Computed values

With DFT-r2SCAN, we obtain for Mo4CaBaO8 (Amm2, No. 38) (+1.2% uniaxial strain along [001]) a lattice constant a of 10.16 Å, a lattice constant b of 3.360 Å, a lattice constant c of 9.793 Å, a density of 6.849 g/cm³, a mean distance to the nearest neighbour of 2.115 Å and a shortest distance from Ca to its first shell of neighbours of 2.369 Å. With DFT-r2SCAN, we obtain for Th2ZnMgN4 (Pmm2, No. 25) a lattice constant a of 3.689 Å, a lattice constant b of 4.230 Å, a lattice constant c of 8.060 Å, a density of 8.050 g/cm³ and a mean distance to the nearest neighbour of 2.242 Å. Calculations on Ni2ZrSi2 (I4/mmm, No. 139) with DFT-r2SCAN yield a lattice constant a of 3.751 Å, a lattice constant c of 9.642 Å, a density of 6.484 g/cm³ and a mean distance to the nearest neighbour of 2.381 Å. In the lab, Ni2ZrSi2 (I4/mmm) shows a = 3.75, c = 9.68 Å (diffraction). With DFT-r2SCAN, we obtain for SiC (P42/mnm, No. 136) a lattice constant a of 5.287 Å, a lattice constant c of 3.075 Å, a density of 3.098 g/cm³, a mean distance to the nearest neighbour of 1.859 Å, a shortest distance from C to its first shell of neighbours of 1.859 Å and a longest distance from C to its first shell of neighbours of 1.906 Å. In experiments on SiC (6H, P63mc), the density is 3210 kg/m³ (300 K). Calculations on GaRuSr2 (R3m, No. 160) with DFT-r2SCAN yield a lattice constant a of 4.272 Å, a lattice constant c of 25.07 Å, a density of 4.349 g/cm³, a mean distance to the nearest neighbour of 2.858 Å, a shortest distance from Ru to its first shell of neighbours of 2.467 Å and a longest distance from Ru to its first shell of neighbours of 2.467 Å. Calculations on Ge3N4 (P31c, No. 159) (+2.4% uniaxial strain along [11-20]) with DFT-r2SCAN yield a lattice constant a of 8.217 Å, a lattice constant c of 5.910 Å, a density of 5.184 g/cm³, a mean distance to the nearest neighbour of 1.836 Å, a shortest distance from Ge to its first shell of neighbours of 1.824 Å and a longest distance from Ge to its first shell of neighbours of 1.863 Å. As measured, unstrained Ge3N4 (α, P31c) has a = 8.196, c = 5.93 Å and a density of 5.25 g/cm³. Calculations on ordered Sn0.25Ge0.625Si0.125 (P3m1, No. 156) (-1.5% uniaxial strain along [0001]) with DFT-r2SCAN yield a lattice constant a of 4.165 Å, a lattice constant c of 13.43 Å, a density of 5.175 g/cm³, a mean distance to the nearest neighbour of 2.481 Å, a shortest distance from Sn to its first shell of neighbours of 2.562 Å and a longest distance from Sn to its first shell of neighbours of 2.647 Å. Calculations on B3N2P (R32) with r²SCAN+rVV10 yield a lattice constant a of 4.433 Å, a lattice constant c of 26.44 Å, a density of 2.024 g/cm³ and a mean distance to the nearest neighbour of 1.529 Å. Calculations on GaPOS3 (P1, No. 1) (-2.4% uniaxial strain along [001]) with DFT-r2SCAN yield a lattice constant a of 5.233 Å, a lattice constant b of 5.619 Å, a lattice constant c of 5.543 Å, a density of 2.838 g/cm³, a mean distance to the nearest neighbour of 1.855 Å and a shortest distance from S to its first shell of neighbours of 2.039 Å. With DFT-r2SCAN, we obtain for Al2Se3 (Cc) (-2% biaxial strain in the (001) plane) a lattice constant a of 11.58 Å, a lattice constant b of 6.641 Å, a lattice constant c of 7.395 Å, a density of 3.940 g/cm³, a mean distance to the nearest neighbour of 2.352 Å and a shortest distance from Al to its first shell of neighbours of 2.303 Å. In experiments on unstrained Al2Se3 (monoclinic, Cc), the density is 3.91 g/cm³. With DFT-r2SCAN, we obtain for L12 Pt3Mn (Pm-3m, No. 221) (+1% biaxial strain in the (111) plane) a lattice constant a of 3.925 Å, a density of 17.58 g/cm³, a mean distance to the nearest neighbour of 2.759 Å, a shortest distance from Mn to its first shell of neighbours of 2.759 Å, a longest distance from Mn to its first shell of neighbours of 2.792 Å and a strain normal to the (111) plane of -0.767 %. When unstrained Pt3Mn (cP4, Pm-3m) is measured, a = 3.9 Å. With DFT-r2SCAN, we obtain for MgRuO4 (Pnc2) (-0.8% biaxial strain in the (001) plane) a lattice constant a of 4.989 Å, a lattice constant b of 4.459 Å, a lattice constant c of 5.666 Å, a density of 4.989 g/cm³, a mean distance to the nearest neighbour of 1.867 Å and a shortest distance from Mg to its first shell of neighbours of 2.040 Å. With DFT-PBEsol, we obtain for alpha-GaF3 a lattice constant a of 4.987 Å, a lattice constant c of 13.13 Å, a density of 4.462 g/cm³, a mean distance to the nearest neighbour of 1.900 Å and a mean distance from Ga to its 6 nearest neighbours of 1.900 Å. In the lab, it shows a = 5, c = 12.97 Å (VF3 type) and a density of 4.47 g/cm³ (298 K). Calculations on Al4CdAs4S (R3m, No. 160) (+0.75% biaxial strain in the (0001) plane) with DFT-r2SCAN yield a lattice constant a of 4.058 Å, a lattice constant c of 49.47 Å, a density of 3.899 g/cm³, a mean distance to the nearest neighbour of 2.440 Å, a shortest distance from Cd to its first shell of neighbours of 2.583 Å and a longest distance from Cd to its first shell of neighbours of 2.587 Å. With DFT-r2SCAN, we obtain for AlIn2Ir3 (P4/mmm, No. 123) (+3.6% biaxial strain in the (001) plane) a lattice constant a of 3.126 Å, a lattice constant c of 9.849 Å, a density of 14.38 g/cm³, a mean distance to the nearest neighbour of 2.718 Å, a shortest distance from Al to its first shell of neighbours of 2.637 Å and a longest distance from Al to its first shell of neighbours of 2.637 Å. Calculations on CaSb2 (P21/m) with DFT-PBEsol yield a lattice constant a of 4.594 Å, a lattice constant b of 4.236 Å, a lattice constant c of 8.665 Å, a density of 5.791 g/cm³, a mean distance to the nearest neighbour of 3.096 Å and a β of the conventional cell of 105.3 °. When it is measured, a = 4.74, b = 4.18, c = 9.071 Å (monoclinic, 300 K, powder XRD, on the paper's own axes). Calculations on ordered Hg0.5Zn0.5Se (R3m, No. 160) with DFT-r2SCAN yield a lattice constant a of 4.169 Å, a lattice constant c of 41.45 Å, a density of 6.769 g/cm³ and a mean distance to the nearest neighbour of 2.525 Å. Calculations on Al3Ga5Sb4As4 (Amm2, No. 38) with DFT-r2SCAN yield a lattice constant a of 4.182 Å, a lattice constant b of 16.72 Å, a lattice constant c of 11.83 Å, a density of 4.883 g/cm³, a mean distance to the nearest neighbour of 2.529 Å and a shortest distance from Sb to its first shell of neighbours of 2.614 Å. With DFT-r2SCAN, we obtain for CdHg2SeTe2 (Imm2, No. 44) (at 3 GPa) a lattice constant a of 4.485 Å, a lattice constant b of 4.480 Å, a lattice constant c of 18.72 Å, a density of 7.486 g/cm³, a mean distance to the nearest neighbour of 2.708 Å and a mean distance from the Cd site to its 4 nearest neighbours of 2.701 Å. Calculations on beta-Nb2N with DFT-r2SCAN yield a lattice constant a of 5.300 Å, a lattice constant c of 4.982 Å, a density of 8.213 g/cm³, a mean distance to the nearest neighbour of 2.160 Å and a mean distance from N to its 6 nearest neighbours of 2.163 Å. In the lab, it shows a = 5.267, c = 4.987 Å. In the lab, Nb2N (phase not stated) shows a density of 8.231 g/cm³ (X-ray density). With HSE06+D3, we obtain for N (P63/mmc, No. 194) a lattice constant a of 3.670 Å, a density of 1.074 g/cm³, a mean distance to the nearest neighbour of 1.102 Å, a shortest distance from N to its first shell of neighbours of 1.102 Å and a longest distance from N to its first shell of neighbours of 1.102 Å. Measurements on N (P63/mmc) find a = 4.042, c = 6.601 Å (β, hexagonal close-packed) and a density of 0.987 g/cm³ (hexagonal, 40 K, X-ray). With DFT-r2SCAN, we obtain for Si2CGe (P63mc) (-0.75% biaxial strain in the (0001) plane) a lattice constant a of 3.433 Å, a lattice constant c of 11.79 Å, a density of 3.885 g/cm³, a mean distance to the nearest neighbour of 2.035 Å, a shortest distance from Si to its first shell of neighbours of 1.915 Å and a longest distance from Si to its first shell of neighbours of 2.054 Å. With DFT-r2SCAN, we obtain for TaGaO4 (Cmmm, No. 65) (+2% uniaxial strain along [100]) a lattice constant a of 6.615 Å, a lattice constant b of 6.669 Å, a lattice constant c of 3.022 Å, a density of 7.840 g/cm³, a mean distance to the nearest neighbour of 1.994 Å and a shortest distance from Ta to its first shell of neighbours of 1.990 Å. With DFT-r2SCAN, we obtain for AuKSe2 (P4/mbm, No. 127) a lattice constant a of 7.777 Å, a lattice constant c of 3.694 Å, a density of 5.857 g/cm³, a mean distance to the nearest neighbour of 2.740 Å and a mean distance from Se to its 2 nearest neighbours of 2.492 Å. Measurements on it find a = 7.699, c = 3.665 Å (diffraction). With DFT-r2SCAN, we obtain for Na2SiTeO6 (R3, No. 146) a lattice constant a of 4.982 Å, a lattice constant c of 15.87 Å, a density of 4.348 g/cm³ and a mean distance to the nearest neighbour of 1.911 Å. Calculations on NiSiP2 (C2) with DFT-r2SCAN yield a lattice constant a of 4.921 Å, a lattice constant b of 4.924 Å, a lattice constant c of 5.510 Å, a density of 3.700 g/cm³, a mean distance to the nearest neighbour of 2.205 Å and a mean distance from Ni to its 4 nearest neighbours of 2.190 Å. With DFT-r2SCAN, we obtain for CdB2PbO6 (R-3, No. 148) a lattice constant a of 4.934 Å, a lattice constant c of 16.09 Å, a density of 6.422 g/cm³, a mean distance to the nearest neighbour of 1.549 Å, a shortest distance from B to its first shell of neighbours of 1.376 Å and a longest distance from B to its first shell of neighbours of 1.376 Å. Calculations on RbSiH2 (C2, No. 5) (-1% biaxial strain in the (100) plane) with DFT-r2SCAN yield a lattice constant a of 11.74 Å, a lattice constant b of 5.421 Å, a lattice constant c of 7.906 Å, a density of 2.004 g/cm³, a mean distance to the nearest neighbour of 1.867 Å and a shortest distance from Si to its first shell of neighbours of 1.536 Å. With DFT-r2SCAN, we obtain for ζ′-SnAu5 a lattice constant a of 5.114 Å, a lattice constant c of 14.62 Å, a density of 16.60 g/cm³, a mean distance to the nearest neighbour of 2.928 Å and a mean distance from Au to its 12 nearest neighbours of 2.963 Å. As measured, it has a = 5.092, c = 14.333 Å (diffraction) and a density of 16300 kg/m³ (ζ'). Calculations on lithium niobite (NbLiO2) (+3% uniaxial strain along [11-20]) with DFT-r2SCAN yield a lattice constant a of 2.909 Å, a lattice constant c of 10.38 Å, a density of 5.653 g/cm³, a mean distance to the nearest neighbour of 2.090 Å, a shortest distance from O to its first shell of neighbours of 2.079 Å and a longest distance from O to its first shell of neighbours of 2.157 Å. In the lab, unstrained NbLiO2 (hexagonal, P63/mmc) shows a = 2.906, c = 10.447 Å (X-ray powder diffraction). Calculations on VNbTaN3 (P3, No. 143) with DFT-r2SCAN yield a lattice constant a of 5.112 Å, a lattice constant c of 5.657 Å, a density of 9.517 g/cm³ and a mean distance to the nearest neighbour of 2.050 Å. With DFT-r2SCAN, we obtain for hexagonal LiO (+0.8% biaxial strain in the (0001) plane) a lattice constant a of 3.130 Å, a lattice constant c of 7.575 Å, a density of 2.371 g/cm³, a mean distance to the nearest neighbour of 1.792 Å, a shortest distance from O to its first shell of neighbours of 1.538 Å and a longest distance from O to its first shell of neighbours of 1.538 Å. When unstrained LiO (P63/mmc) is measured, a = 3.142, c = 7.65 Å (experimental geometry quoted from Föppl) and the density is 2.297 g/cm³.